{"formula": "wurtzite GaP", "sg": "P63mc", "case": "(10-10) surface, 6.6 Å film", "experiment": "GaP (wurtzite, P63mc): band gap = 2.13 eV (nanostructure, 4 K)", "xc": "DFT-PBE", "calculated bandgap [eV]": 1.51}
{"formula": "TaWS2Se2", "sg": "P3m1", "case": "neutral tantalum-on-tungsten antisite, supercell of 24 atoms", "xc": "PBE+rVV10L", "remark": "doubtful", "DOS near EF (about ±0.4 eV) [states/eV per atom]": 0.467}
{"formula": "Bi2Sb2Se3Te3", "case": "freestanding sheet", "xc": "HSEsol", "remark": "doubtful", "CBM depth below vacuum [eV]": 4.77}
{"formula": "AlAs (aluminum arsenide)", "experiment": "formation enthalpy = -27.8 kcal/mol (298 K)", "xc": "PET-MAD-S 1.6 (machine-learned potential)", "ΔEf [eV/atom]": -0.61}
{"formula": "AuBr (gold monobromide)", "case": "iodine substituting for bromine in a sheet, site fraction 1/18", "xc": "DFT-PBEsol", "substitutional energy [eV]": 0.03}
{"formula": "In3GaSe3S", "sg": "P3m1", "case": "carbon substituting for gallium, site fraction 1/4", "xc": "revPBE+D3(BJ)", "remark": "doubtful: the moment doesn't fit the electron count, so bands are partly filled on this k-mesh", "total spin moment per cell [Bohr magnetons]": 0.556, "largest on-site spin moment [Bohr magnetons]": 0.097}
{"formula": "SiGe", "sg": "Cm", "xc": "DFT-PBE", "calculated energy gap between occupied and unoccupied states [eV]": 0.000}
{"formula": "Cd6S5Se", "sg": "Cm", "xc": "vdW-DF", "atomic volume [Å³ per atom]": 28.4}